DFT results

C6PbSn5 (P3m1, trigonal)
functional: PET-MAD-S 1.6 (machine-learned potential)
remark: without LO-TO splitting
highest-frequency Γ mode without LO–TO splitting: 633 cm-1

NiAs-type titanium(II) sulfide, uniaxially strained by +1.5% along [11-20]
functional: PBEsol
remark: without LO-TO splitting
highest-frequency Γ mode without LO–TO splitting: 362 cm-1

YCd3 (Fm-3m)
functional: rev-vdW-DF2
remark: without LO-TO splitting
highest-frequency Γ mode without LO–TO splitting: 152 cm-1

Al3AsPSb (P3m1, trigonal), shear strain of +2.25% between the [0001] and [11-20] directions
functional: PET-OMAD-S (machine-learned potential)
remark: without LO-TO splitting
highest-frequency Γ mode without LO–TO splitting: 415 cm-1

In2O5Si (Pnma, orthorhombic)
functional: SevenNet-0 (machine-learned potential)
remark: without LO-TO splitting
highest-frequency Γ mode without LO–TO splitting: 1034 cm-1

corundum-type gallia, +2% biaxial (0001) strain at constant perpendicular cell length
functional: PBEsol
remark: without LO-TO splitting
highest-frequency Γ mode without LO–TO splitting: 628 cm-1
experimental value: Ga2O3 (corundum, R-3c): highest zone-centre phonon = 686.7 cm⁻¹ (film, Raman scattering)

BaI3Rb (Pnma, orthorhombic)
functional: PET-OMAD-S+D3(BJ) (machine-learned potential)
remark: without LO-TO splitting
highest-frequency Γ mode without LO–TO splitting: 128 cm-1

rutile titania, ε_biax = +0.75% in the (001) plane
functional: MACE-MPA-0 (machine-learned potential)
remark: without LO-TO splitting
highest-frequency Γ mode without LO–TO splitting: 746 cm-1
experimental value: unstrained TiO2 (rutile, P42/mnm): highest zone-centre phonon = 24.78 THz, or 826.6 cm⁻¹ (B2g mode, Raman scattering)

MgGa2GeN4 (Pmm2)
functional: PET-MAD-S 1.6 (machine-learned potential)
remark: without LO-TO splitting
highest-frequency Γ mode without LO–TO splitting: 775 cm-1

La2O6RuTi (P4/mmm, tetragonal)
functional: SevenNet-l3i5 (machine-learned potential)
remark: without LO-TO splitting
highest-frequency Γ mode without LO–TO splitting: 713 cm-1

Y6ScAlN8 (C2/m)
functional: PBEsol
remark: without LO-TO splitting
highest-frequency Γ mode without LO–TO splitting: 599 cm-1

CoGeNi7Si3 (Pm, monoclinic)
functional: PET-OMat-S (machine-learned potential)
remark: without LO-TO splitting
highest-frequency Γ mode without LO–TO splitting: 386 cm-1

hcp copper (P63/mmc, hexagonal), ε_biax = -1.6% in the (0001) plane
functional: PBEsol
remark: without LO-TO splitting
highest-frequency Γ mode without LO–TO splitting: 259 cm-1

Ge3Si5 (Cmm2), at 6 GPa
functional: r2SCAN
remark: without LO-TO splitting
highest-frequency Γ mode without LO–TO splitting: 527 cm-1

CdClS2Sc (P2/m, monoclinic)
functional: LDA
remark: without LO-TO splitting
highest-frequency Γ mode without LO–TO splitting: 351 cm-1

BrClLi2 (P3m1, trigonal), ε_biax = +1% in the (0001) plane
functional: r2SCAN
remark: without LO-TO splitting
highest-frequency Γ mode without LO–TO splitting: 364 cm-1

ZrSe2 (P-3m1)
functional: r2SCAN+rVV10
remark: without LO-TO splitting
highest-frequency Γ mode without LO–TO splitting: 252 cm-1

CuGaSSe (Cc, monoclinic), ε_biax = +0.75% in the (001) plane
functional: PET-OMat-S (machine-learned potential)
remark: without LO-TO splitting
highest-frequency Γ mode without LO–TO splitting: 316 cm-1

wurtzite cuprous iodide
functional: PBE
remark: without LO-TO splitting
highest-frequency Γ mode without LO–TO splitting: 136 cm-1
experimental value: CuI (F-43m): highest zone-centre phonon = 133 cm⁻¹ (single crystal, 80 K, Raman)

3R-molybdenum(IV) sulfide, uniaxially strained by +1.2% along [11-20]
functional: PBE+D3(BJ)
remark: without LO-TO splitting
highest-frequency Γ mode without LO–TO splitting: 461 cm-1
experimental value: unstrained MoS2 (P63/mmc): highest zone-centre phonon = 470 cm⁻¹ (300 K, infrared reflectivity)

CSi3 (Pmn21)
functional: SevenNet-0 (machine-learned potential)
remark: doubtful: it relaxed to a cell whose proportions differ from the given one's by over 8%; without LO-TO splitting
highest-frequency Γ mode without LO–TO splitting: 651 cm-1

cubic double perovskite barium yttrium niobate
functional: PBE
remark: without LO-TO splitting
highest-frequency Γ mode without LO–TO splitting: 770 cm-1
experimental value: highest zone-centre phonon = 806 cm⁻¹ (powder, Raman)

Al2CdHfO6 (P-3m1, trigonal), ε_biax = -1.5% in the (0001) plane
functional: PBE
remark: without LO-TO splitting
highest-frequency Γ mode without LO–TO splitting: 916 cm-1

ZnGeN2 (zinc germanium dinitride) (R3m, rhombohedral), under 6 GPa
functional: PBEsol
remark: without LO-TO splitting
highest-frequency Γ mode without LO–TO splitting: 809 cm-1
experimental value: ZnGeN2 (Pna21) at ambient pressure: highest zone-centre phonon = 785.9 cm⁻¹ (single crystal, polarized micro-Raman)